{"compound": "Ga3In4BN8", "space_group": "Pm", "method": "PET-OMat-S (machine-learned potential)", "heat of formation [eV atom⁻¹]": -0.1}
{"compound": "akimotoite (magnesium metasilicate)", "lab value": "formation enthalpy = -1509 kJ/mol, or -3.128 eV/atom (akimotoite, 298 K)", "method": "PBE", "remark": "doubtful: it includes the strain energy of another functional's geometry", "heat of formation [eV atom⁻¹]": -2.7}
{"compound": "Rb2CrMo3O12", "space_group": "R-3m", "method": "PBE+U", "heat of formation [eV atom⁻¹]": -2.1}
{"compound": "Ba6SiN2Te", "space_group": "P-6m2", "method": "MACE-MPA-0 (machine-learned potential)", "heat of formation [eV atom⁻¹]": -0.6}
{"compound": "PtCu", "space_group": "P-6m2", "method": "MACE-MPA-0 (machine-learned potential)", "heat of formation [eV atom⁻¹]": -0.1}
{"compound": "HfTaC2", "space_group": "P-6m2", "method": "LDA", "remark": "doubtful: it includes the strain energy of another functional's geometry", "heat of formation [eV atom⁻¹]": -0.6}
{"compound": "Ga2Au2SSe3", "space_group": "P3m1", "method": "PBE+D3(BJ)", "heat of formation [eV atom⁻¹]": -0.1}
{"compound": "MoNb3O8", "space_group": "C222", "method": "PBE", "remark": "doubtful: it includes the strain energy of another functional's geometry", "heat of formation [eV atom⁻¹]": -2.3}
{"compound": "Ga12P6As3BiSb2", "space_group": "P1", "method": "r2SCAN", "remark": "doubtful: it includes the strain energy of another functional's geometry", "heat of formation [eV atom⁻¹]": -0.3}
{"compound": "rutile magnesium difluoride", "space_group": "P4_2/mnm", "lab value": "formation enthalpy = -1113 kJ/mol (298 K)", "method": "PBE", "remark": "doubtful: it includes the strain energy of another functional's geometry", "heat of formation [eV atom⁻¹]": -3.4}
{"compound": "SnGe7", "space_group": "P-43m", "method": "MACE-MPA-0 (machine-learned potential)", "heat of formation [eV atom⁻¹]": 0.0}
{"compound": "Ti2SiGe", "space_group": "Pmmm", "method": "PBEsol", "heat of formation [eV atom⁻¹]": -0.6}
{"compound": "Zn6MgO7", "space_group": "R3m", "method": "PBEsol", "heat of formation [eV atom⁻¹]": -1.7}
{"compound": "SnSiO4", "space_group": "C2", "method": "SevenNet-l3i5 (machine-learned potential)", "heat of formation [eV atom⁻¹]": -2.0}
{"compound": "In2AlSb3", "space_group": "Cm", "system": "Cm order with 44% unlike pairs", "method": "rev-vdW-DF2", "heat of formation [eV atom⁻¹]": -0.1}
{"compound": "SnCu2Ni", "space_group": "P-6m2", "lab value": "SnCu2Ni (alloy, Fm-3m): formation enthalpy = -56.39 kJ/mol (298 K, tin solution drop calorimetry)", "method": "rSCAN", "remark": "doubtful: it includes the strain energy of another functional's geometry", "heat of formation [eV atom⁻¹]": 0.4}
{"compound": "HfSiO4", "space_group": "R-3m", "lab value": "HfSiO4 (hafnon (zircon structure), I41/amd): formation enthalpy = -2050.6 kJ/mol (298 K, drop solution calorimetry)", "method": "WC", "remark": "doubtful: it includes the strain energy of another functional's geometry", "heat of formation [eV atom⁻¹]": -2.5}
{"compound": "Ge2Sb2Se2Te3", "space_group": "Cm", "method": "PBEsol", "heat of formation [eV atom⁻¹]": -0.1}
{"compound": "MnSn3Te4", "space_group": "Pm-3m", "method": "PET-OMat-S (machine-learned potential)", "heat of formation [eV atom⁻¹]": -0.2}
{"compound": "Pt7NiSi8", "space_group": "Pm", "method": "PBE", "heat of formation [eV atom⁻¹]": -0.6}
{"compound": "Al3As2Sb", "space_group": "Imm2", "method": "r2SCAN", "remark": "doubtful: it includes the strain energy of another functional's geometry", "heat of formation [eV atom⁻¹]": -0.5}
{"compound": "In4TeSe2S", "space_group": "R3m", "method": "MACE-MPA-0+D3(BJ) (machine-learned potential)", "heat of formation [eV atom⁻¹]": -0.4}
{"compound": "SnZrHfO6", "space_group": "P3m1", "method": "PBE", "heat of formation [eV atom⁻¹]": -2.7}
{"compound": "Ga4Pt4YLa", "space_group": "P4mm", "method": "PET-MAD-S 1.6 (machine-learned potential)", "heat of formation [eV atom⁻¹]": -1.1}
{"compound": "SnGeO4", "system": "free-standing 2D crystal", "method": "PBE", "heat of formation [eV atom⁻¹]": -1.5}
{"compound": "Ti2CaSrO6", "space_group": "P4/mmm", "method": "PBE", "heat of formation [eV atom⁻¹]": -3.1}
{"compound": "CoSi", "space_group": "P63/mmc", "system": "started as NiAs type", "lab value": "CoSi (FeSi type, P213): formation enthalpy = -24 kcal/mol", "method": "r2SCAN", "heat of formation [eV atom⁻¹]": -0.2}
{"compound": "Ga2Pt4FeRe", "space_group": "R-3m", "method": "PBEsol", "remark": "doubtful", "heat of formation [eV atom⁻¹]": -0.1}
{"compound": "RuZr2Sr3O9", "space_group": "P4/mmm", "method": "LDA", "remark": "doubtful: it includes the strain energy of another functional's geometry", "heat of formation [eV atom⁻¹]": -3.1}
{"compound": "W2CoNiSi8", "space_group": "P2/m", "method": "LAK", "remark": "doubtful: it includes the strain energy of another functional's geometry", "heat of formation [eV atom⁻¹]": 0.1}
{"compound": "NiPtRu2Si4", "space_group": "Pm", "method": "SCAN", "remark": "doubtful: it includes the strain energy of another functional's geometry", "heat of formation [eV atom⁻¹]": -0.7}
{"compound": "CuAgPdSb", "space_group": "P3m1", "method": "PBE", "remark": "doubtful: it includes the strain energy of another functional's geometry", "heat of formation [eV atom⁻¹]": 0.1}